Crystal & Space group & expt. & Method & Atomic volume [Å³ per atom] \\
\hline
Co7 Ni2 & P-31m & - & r²SCAN & 10.7 \\
Sc7N9 & P4/mmm & - & r²SCAN & 12.2 \\
Ga1 O3 Sc1 & Pna2$_1$ & - & r²SCAN & 11.3 \\
Cu2InGaTe2Se2 & C2 & - & r2SCAN+rVV10 & 25.6 \\
Ag1 Br2 Cl1 Ga1 H2 Si3 & C2/m & - & r²SCAN & 21.6 \\
Li2 Ni4 O5 & P-3m1 & - & r2SCAN+U+rVV10 & 8.7 \\
PbO2 & P2/m & PbO2 (P42/mnm): volume 13.87 Å³/atom (diffraction) & r²SCAN & 15.7 \\
Br2 H4 O4 Pb12 S15 Sr6 & Cm & - & vdW-DF3-opt2 & 24.2 \\